When YAlN₂ (P3m1, trigonal) (+1.5% uniaxial strain along [1-100]) is calculated with HSE, the calculated lowest direct bandgap is 3.495 eV.
We ran GGA-PBEsol on Sr₃AlIn₂ (P4/mmm, tetragonal) and found that its E_f is -0.33 eV atom⁻¹.
When CoNiGeSi3 (R3m) is calculated with HSE, the compression modulus is 172 GPa.
When Al2B3N5 (Imm2) (+1% biaxial strain in the (001) plane) is calculated with PET-OMAD-S+D3(BJ) (machine-learned potential), the total energy per atom referenced to zero strain is 2.309 meV atom⁻¹ and the mean in-plane normal stress in the tension-positive convention is 4.930 GPa.
When Co₂Fe₃ (C2/m, monoclinic) is calculated with PET-OMat-S (machine-learned potential) (remark: without LO-TO splitting), the highest Γ-point phonon frequency is 286 1/cm.
When Mn₃Pb (P6₃/mmc, hexagonal) is calculated with HISS (remark: doubtful), the V/N is 20.9 Å3/atom.
We ran GGA-PBEsol on Zr3CuAl3Ge2 (P-62m) and found that its isotropic shear modulus μ (Hill approximation) is 74.31 GPa, its Young's modulus (Voigt–Reuss–Hill average) is 187.2 GPa, its C11 is 210.7 GPa, its C12 is 96.24 GPa, its C13 is 85.16 GPa and its C33 is 215.3 GPa.
We ran DFT-LDA on VZn₃ (Pm-3m, cubic) and found that its density of electronic states g(E) within roughly 0.2 eV on either side of the Fermi level is 0.451 states/eV per atom and its mean Fermi velocity ⟨v_F⟩ is 3.856 10⁵ m/s.
When MgZn3O4 (alloy, P63mc) is measured, the band gap is 3.83 eV (film, optical absorption). We ran WC on MgZn₃O₄ (P3m1, trigonal) and found that its calculated lowest direct bandgap is 1.308 eV.
We ran r²SCAN on TaWSi₂C₄ (P3m1, trigonal) and found that its cell parameter a is 3.167 angstrom, its length of lattice vector c is 10.97 angstrom, its ρ is 8.173 g/cm3 and its avg. NN distance r_NN is 1.945 angstrom.
When La₂Rh₂Ag (P2/m, monoclinic) (-1.2% biaxial strain in the (001) plane) is calculated with r²SCAN, the frequency of the lowest Γ-point optical mode (negative values denote imaginary frequencies) is 45.39 1/cm.
When CoRu3Ni4 (P4/mmm) (on the lattice of CoPt3Ni4) is calculated with GGA-PBEsol, the avg. NN distance r_NN is 2.552 angstrom and the mean distance between the ruthenium site and the 12 closest atoms is 2.610 angstrom.
When Zr₂TiAg (P4/mmm, tetragonal) is calculated with PET-MAD-S 1.6 (machine-learned potential) (remark: doubtful: it relaxed to a cell whose proportions differ from the given one's by over 8%), the C44 is 61.47 GPa, the Poisson's ratio ν_H in the Hill approximation is 0.361, the polycrystalline longitudinal elastic wave velocity v_l is 4.423 km/s, the isotropic aggregate V_S is 2.063 km/s and the θ_D from the mean sound velocity is 253.2 K.
When Sr2AuO2Br (R-3m) (on the lattice of Sr2AgO2Br) is calculated with r²SCAN, the static dielectric constant is 7.9.
When LiSrBi (P4/nmm) is calculated with GGA-PBEsol, the V/N is 28.5 Å3/atom.
We ran r²SCAN+SOC on Mg2Hg3STe4 (R3m) and found that its E_f is -0.53 eV atom⁻¹.
When MgIn₂O₄ (R3m, rhombohedral) is calculated with PET-OMat-S (machine-learned potential), the isotropic average of the lattice thermal conductivity tensor at 300 K is 13.01 W m-1 K-1, the κ_L (⊥ c, 300 K) is 13.30 W m-1 K-1, the κ_L along the c axis at 300 K is 12.43 W m-1 K-1 and the mean κ_lat of the monoisotopic crystal at T = 300 K is 13.04 W m-1 K-1.
We ran rMS-RPBEl on LaCu₂BiO₂Se₂ (P4mm, tetragonal) (+0.5% biaxial strain in the (100) plane) and found that its calculated VBM–CBM gap is 0.19 eV.
We ran PET-OMat-S (machine-learned potential) on Mg₂HgZnS₄ (P3m1, trigonal) and found that its C44 is 18.00 GPa, its Poisson's ratio ν_H in the Hill approximation is 0.339, its polycrystalline longitudinal elastic wave velocity v_l is 4.589 km/s, its isotropic aggregate V_S is 2.265 km/s and its θ_D from the mean sound velocity is 265.1 K.
We ran r²SCAN on Y₃As₂Bi (P-3m1, trigonal) (+1.6% biaxial strain in the (0001) plane) and found that its frequency of the lowest Γ-point optical mode (negative values denote imaginary frequencies) is 81.66 1/cm.
We ran DFT-LDA on Ti₂AuB₂ (Cmmm, orthorhombic) and found that its density of electronic states g(E) within roughly 0.2 eV on either side of the Fermi level is 0.400 states/eV per atom.
When BaMg₂S₃ (P-3m1, trigonal) is calculated with GGA-PBEsol, the static dielectric constant is 17.7.
When AuGaSTe (I2₁2₁2₁, orthorhombic) is calculated with rev-vdW-DF2 (remark: without LO-TO splitting), the highest Γ-point phonon frequency is 287 1/cm.
We ran GGA-PBEsol on CdSiF₆ (R-3, rhombohedral) (on the lattice of HgSiF6) and found that its frequency of the lowest Γ-point optical mode (negative values denote imaginary frequencies) is 104.2 1/cm, its relative permittivity ε_r (electronic contribution, averaged over directions) is 2.197, its directionally averaged long-wavelength refractive index is 1.482 and its refractive index difference n_e − n_o is 0.013.